Computed values

crystal & space group & theory & remark & ω$_{max}$(Γ) [1/cm] & measured \\
\hline
InN & F-43m & AM05 & without LO-TO splitting & 450 & InN (F-43m): highest zone-centre phonon 457 cm⁻¹ (film, Raman scattering) \\